Simulation summary

In2TeS, sheet by RPBE (remark: doubtful) → ionisation energy 5.70 eV
monoclinic Ga<sub>2</sub>S<sub>3</sub>(010), 13.1 Å thin film by AM05 → ionisation energy 5.86 eV
HfTiO4 (space group I-4m2), (100) surface, 5.8 Å film by DFT (PBEsol) → ionisation energy 6.64 eV
Ga<sub>5</sub>P<sub>2</sub>As<sub>3</sub>(100) (space group #44), 7.9 Å thin film by PBEsol+D3(BJ) → ionisation energy 5.15 eV
SnHfO3 (space group R-3), sheet, 2 layers by DFT (LDA) → ionisation energy 5.26 eV
2H-SiC(10-10), H-terminated 8.0 Å slab by HSE06@PBE → ionisation energy 5.57 eV
InGaSbAs (space group R3m), (11-20) surface, 10.8 Å film by vdW-DF2 → ionisation energy 4.76 eV
Cd<sub>2</sub>HgSSe<sub>2</sub>(100) (space group #44), 8.5 Å thin film by PBE+D3(BJ) → ionisation energy 5.60 eV
Ge<sub>2</sub>SSe (space group #26), nanosheet, 3 layers thick by DFT (PBEsol) (remark: doubtful) → ionisation energy 4.49 eV; vs measured: Ge2SSe (alloy, Pnma): ionisation energy = 5.6 eV (XPS)
AlOCl (space group #59), nanosheet, 3 layers thick by DFT (r2SCAN) → ionisation energy 8.22 eV
ZrHfSe<sub>4</sub>(100) (space group #119), 7.9 Å thin film by hybrid DFT (HSE06) → ionisation energy 5.87 eV
orthorhombic PdS<sub>2</sub>, nanosheet, 1-layer by rev-vdW-DF2 → ionisation energy 5.74 eV
SnPb<sub>2</sub>S<sub>3</sub>(001) (space group #71), 12.4 Å thin film by DFT (r2SCAN) → ionisation energy 3.94 eV
diamond cubic Si(111), H-terminated 9.4 Å slab by DFT (PBEsol) → ionisation energy 4.78 eV
CaMg2Sb2 (space group P-3m1), (10-11) surface, 14.2 Å film by rSCAN → ionisation energy 5.19 eV
M'-YTaO<sub>4</sub>(010) (space group #13), 11.1 Å thin film by DFT (PBE) → ionisation energy 7.55 eV
CdHgSSe(11-20) (space group #160), 4.2 Å thin film by DFT (PBE) → ionisation energy 5.60 eV
SiPb(11-20) (space group #186), 4.4 Å thin film by DFT (LDA) → ionisation energy 4.93 eV
rhombohedral Al<sub>4</sub>C<sub>3</sub>(11-20), 8.3 Å thin film by DFT (LDA) → ionisation energy 4.87 eV
rock-salt MgO(001), 8.5 Å thin film by HSEsol → ionisation energy 6.43 eV; vs measured: MgO (Fm-3m): ionisation energy = 6.7 eV (MIES)
zinc-blende MgSe (space group F-43m), (110) surface, 4.2 Å film by vdW-DF → ionisation energy 6.29 eV
Bi<sub>4</sub>Sb<sub>2</sub>TeS<sub>8</sub>, nanosheet by HSE06@PBE → ionisation energy 6.11 eV
ScAlN<sub>2</sub>(001) (space group #141), 8.3 Å thin film by DFT (PBE) → ionisation energy 3.67 eV
InGaN<sub>2</sub>(11-20) (space group #156), 5.0 Å thin film by PBE+D4 → ionisation energy 5.30 eV
GeSb<sub>2</sub>Te<sub>4</sub> (space group #160), nanosheet, 1-layer by rev-vdW-DF2 (remark: doubtful) → ionisation energy 5.33 eV
cubic SrF<sub>2</sub>(111), 10.1 Å thin film by PBEsol+D3(BJ) → ionisation energy 7.70 eV; vs measured: SrF2 (Fm-3m): ionisation energy = 10.96 eV (printed as work function, counted from valence band top)
HgZnSe<sub>2</sub>(11-20) (space group #156), 8.3 Å thin film by DFT (PBEsol) → ionisation energy 5.64 eV
Sb2Se3 (space group Pnma), sheet, 1 layer by HSEsol → ionisation energy 5.64 eV; vs measured: Sb2Se3 (orthorhombic, Pbnm setting, Pnma): ionisation energy = 5.13 eV ((100) face, XPS valence band edge and secondary electron cut-off)
In4TeSeS2 (space group Pm), sheet, 2 layers by HSE06@PBE (remark: doubtful) → ionisation energy 6.29 eV
InGa3P4 (space group P3m1), (11-20) surface, 7.9 Å film by DFT (r2SCAN) → ionisation energy 5.72 eV
CdZnTe2 (space group P3m1), (11-20) surface, 4.4 Å film by DFT (PBE) → ionisation energy 5.63 eV
matlockite-type BaFI(100) (space group #129), 4.6 Å thin film by PBE+D3(BJ) → ionisation energy 6.39 eV